{"compound": "W3MoO12", "space_group": "Cm", "system": "at 5 GPa", "method": "DFT (PBEsol)", "mean atomic volume [Å³/atom]": 13.6}
{"compound": "1T-platinum(IV) selenide", "space_group": "P3̄m1, trigonal", "system": "+2% biaxial strain in the (0001) plane", "method": "PBE+D3(BJ)", "mean atomic volume [Å³/atom]": 20.0, "observed": "unstrained PtSe2 (P-3m1): volume 20.18 Å³/atom (diffraction)"}
{"compound": "GaAl₂Bi₃", "space_group": "Imm2, orthorhombic", "method": "DFT (r2SCAN)", "mean atomic volume [Å³/atom]": 32.2}
{"compound": "LaSc₂S₄I", "space_group": "P4/mmm, tetragonal", "system": "-2% uniaxial strain along [100]", "method": "DFT (PBEsol)", "mean atomic volume [Å³/atom]": 29.6}
{"compound": "divanadium pentoxide", "space_group": "R3̄m, rhombohedral", "method": "PET-OMat-S (machine-learned potential)", "mean atomic volume [Å³/atom]": 18.1, "observed": "V2O5 (Pmmn): volume 12.80 Å³/atom (292 K, diffraction)"}
{"compound": "alpha′-Ag3In", "space_group": "Pm-3m", "method": "SevenNet-0 (machine-learned potential)", "mean atomic volume [Å³/atom]": 19.0, "observed": "volume 17.79 Å³/atom (diffraction)"}
{"compound": "ordered Ni₃Ga₀.₅Al₀.₅", "space_group": "P4/mmm, tetragonal", "system": "+3% biaxial strain in the (001) plane", "method": "PET-OMat-S (machine-learned potential)", "mean atomic volume [Å³/atom]": 11.5}
{"compound": "rubidium pertechnetate", "space_group": "I4₁/a, tetragonal", "system": "at 3 GPa", "method": "DFT (PBE)", "mean atomic volume [Å³/atom]": 17.8, "observed": "RbTcO4 (I41/a) at ambient pressure: volume 18.70 Å³/atom (diffraction)"}
{"compound": "Ca₂ScNbO₆", "space_group": "P4/mmm, tetragonal", "method": "DFT (PBE)", "mean atomic volume [Å³/atom]": 13.2}
{"compound": "WMoAgAl₅", "space_group": "P4/mmm, tetragonal", "system": "+3.6% biaxial strain in the (100) plane", "method": "DFT (r2SCAN)", "mean atomic volume [Å³/atom]": 15.9}
{"compound": "sodium tetrahydridogallate", "space_group": "P4₂/nmc, tetragonal", "method": "MACE-MPA-0 (machine-learned potential)", "mean atomic volume [Å³/atom]": 13.1, "observed": "NaGaH4 (Cmcm): volume 13.32 Å³/atom (diffraction)"}
{"compound": "ordered GaP₀.₅As₀.₅", "space_group": "P3m1, trigonal", "system": "P3m1 order with 17% unlike pairs", "method": "DFT-LDA", "mean atomic volume [Å³/atom]": 20.8}
{"compound": "AuZnGa", "space_group": "F4̄3m, cubic", "method": "MACE-MPA-0 (machine-learned potential)", "mean atomic volume [Å³/atom]": 19.3}
{"compound": "ordered GaSb₀.₅As₀.₅", "space_group": "P3m1, trigonal", "method": "PET-MAD-S 1.6 (machine-learned potential)", "mean atomic volume [Å³/atom]": 25.8}
{"compound": "In₂GaAlO₆", "space_group": "Cm, monoclinic", "method": "DFT-LDA", "mean atomic volume [Å³/atom]": 11.4}
{"compound": "6H-zinc monosulfide", "space_group": "P6₃mc, hexagonal", "method": "DFT (PBE)", "mean atomic volume [Å³/atom]": 20.2, "observed": "ZnS (10-layer polytype, P63mc): volume 19.76 Å³/atom (diffraction)"}
{"compound": "cubic perovskite BaCrO₃", "method": "SCAN", "remark": "not the ground state", "mean atomic volume [Å³/atom]": 12.1}
{"compound": "CsTe₂Se₆", "space_group": "R3̄m, rhombohedral", "method": "DFT (r2SCAN)", "mean atomic volume [Å³/atom]": 35.8}
{"compound": "KScSTe", "space_group": "R3m, rhombohedral", "method": "LAK", "mean atomic volume [Å³/atom]": 28.1}
{"compound": "PbSrZr2O6", "space_group": "Fm-3m", "method": "DFT (r2SCAN)", "mean atomic volume [Å³/atom]": 14.3}
{"compound": "3R-TaS2", "space_group": "R3m", "method": "PBE+D3(BJ)", "mean atomic volume [Å³/atom]": 18.7, "observed": "TaS2 (Fmm2): volume 35.06 Å³/atom (diffraction)"}
{"compound": "LiZnAuSn", "space_group": "F-43m", "system": "at 1.5 GPa", "method": "PET-OMAD-S (machine-learned potential)", "mean atomic volume [Å³/atom]": 16.7}
{"compound": "TaWMoRu", "space_group": "F4̄3m, cubic", "system": "+3% biaxial strain in the (001) plane", "method": "DFT (PBE)", "mean atomic volume [Å³/atom]": 16.5}
{"compound": "Cu₃In₂AlO₆", "space_group": "P3̄m1, trigonal", "system": "-0.5% biaxial strain in the (10-10) plane", "method": "DFT (PBEsol)", "mean atomic volume [Å³/atom]": 12.4}